SevenNet-0+D3(BJ) (machine-learned potential) predicts that PtSnTiS<sub>6</sub> (R3, no. 146) (+2.4% biaxial strain in the (0001) plane) (remark: doubtful: it relaxed to a cell whose proportions differ from the given one's by over 8%) has a mean atomic volume of 19 Å3/atom. DFT (LDA) gives AlGaNiPd (P4mm, no. 99) a mean atomic volume of 13 Å3/atom. DFT-r2SCAN predicts that TiLuNO<sub>2</sub> (I2<sub>1</sub>2<sub>1</sub>2<sub>1</sub>, no. 24) has a mean atomic volume of 11 Å3/atom. DFT-r2SCAN predicts that Al<sub>7</sub>ZnBa<sub>2</sub> (P-4m2, no. 115) has a mean atomic volume of 23 Å3/atom. DFT-r2SCAN gives Al<sub>3</sub>NiPtCuZr<sub>3</sub> (P-6, no. 174) a mean atomic volume of 17 Å3/atom. PET-OMat-S (machine-learned potential) gives HgZn<sub>2</sub>LaSi (I4mm, no. 107) a mean atomic volume of 21 Å3/atom. DFT-HSE06 gives SnSr<sub>2</sub>BaC (P4/mmm, no. 123) a mean atomic volume of 31 Å3/atom. DFT-PBEsol gives Ga2NAs (P3m1) (-0.5% biaxial strain in the (0001) plane) a mean atomic volume of 16 Å3/atom. DFT-PBEsol predicts that ordered Ge<sub>0.4</sub>Sn<sub>0.6</sub> (R3m, no. 160) (+1.5% biaxial strain in the (0001) plane) has a mean atomic volume of 31 Å3/atom. DFT (LDA) gives InKC<sub>2</sub>O<sub>6</sub> (R-3, no. 148) a mean atomic volume of 13 Å3/atom. DFT-r2SCAN gives HfTi2 (P-62m) a mean atomic volume of 19 Å3/atom. B1WC predicts that CrCdF<sub>6</sub> (R-3, no. 148) has a mean atomic volume of 14 Å3/atom. Experimentally, it has a volume of 13.42 Å³/atom (diffraction). HSE06+D3(BJ) gives SbO2At (Cmcm) (+2% biaxial strain in the (001) plane) a mean atomic volume of 20 Å3/atom. DFT-HSE06 gives L12 InPt<sub>3</sub> (+0.75% uniaxial strain along [111]) a mean atomic volume of 16 Å3/atom. In experiments on unstrained InPt3 (Pm-3m), the volume is 15.86 Å³/atom (diffraction). DFT-PBEsol predicts that AuAsO<sub>4</sub> (C2/c, no. 15) (remark: doubtful: it relaxed to a cell whose proportions differ from the given one's by over 8%) has a mean atomic volume of 16 Å3/atom. DFT-r2SCAN gives Au<sub>2</sub>RbPSe<sub>4</sub> (I222, no. 23) (at 1.5 GPa) a mean atomic volume of 27 Å3/atom. r2SCAN+rVV10 predicts that Zn<sub>2</sub>MgO<sub>3</sub> (P-3m1, no. 164) has a mean atomic volume of 10 Å3/atom. DFT-HSE06 gives MgZrSi (P-6m2, no. 187) a mean atomic volume of 18 Å3/atom. PET-OMAD-S (machine-learned potential) gives Zr<sub>4</sub>CN (Cmmm, no. 65) (-2% biaxial strain in the (010) plane) a mean atomic volume of 16 Å3/atom. DFT-PBEsol gives SnTe (R3m) a mean atomic volume of 31 Å3/atom. When SnTe (Fm-3m) is measured, the volume is 31.45 Å³/atom (diffraction). PET-OMat-S (machine-learned potential) gives ordered TaAs<sub>0.25</sub>P<sub>0.75</sub> (Cm, no. 8) a mean atomic volume of 16 Å3/atom. DFT-HSE06 gives IrPtCu2 (P4mm) a mean atomic volume of 13 Å3/atom. MS2 predicts that Y3GaO (Pm-3m) has a mean atomic volume of 20 Å3/atom. PET-OMat-S (machine-learned potential) gives Bi<sub>2</sub>Ba<sub>3</sub> (R-3, no. 148) a mean atomic volume of 48 Å3/atom. MACE-MPA-0 (machine-learned potential) gives TlMgO<sub>6</sub>I (P312, no. 149) a mean atomic volume of 13 Å3/atom. MACE-MPA-0 (machine-learned potential) predicts that GeSe<sub>2</sub> (P-3m1, no. 164) has a mean atomic volume of 24 Å3/atom. PET-MAD-S 1.6+D3(BJ) (machine-learned potential) gives TlClBr<sub>2</sub> (P1, no. 1) a mean atomic volume of 31 Å3/atom. rSCAN gives W4Al3 (I4/mmm) a mean atomic volume of 15 Å3/atom. DFT-r2SCAN gives Rb2LiIrI6 (P-3m1) (at 2 GPa) a mean atomic volume of 34 Å3/atom. PET-OMat-S+D3(BJ) (machine-learned potential) predicts that ThSrBr<sub>6</sub> (R-3, no. 148) (-1% biaxial strain in the (0001) plane) has a mean atomic volume of 36 Å3/atom. MACE-MPA-0 (machine-learned potential) predicts that TiZrBa<sub>2</sub>S<sub>6</sub> (Fm-3m, no. 225) has a mean atomic volume of 24 Å3/atom. r2SCAN+D3(BJ)-ATM gives Zn<sub>6</sub>ZrLu (P-6m2, no. 187) a mean atomic volume of 16 Å3/atom.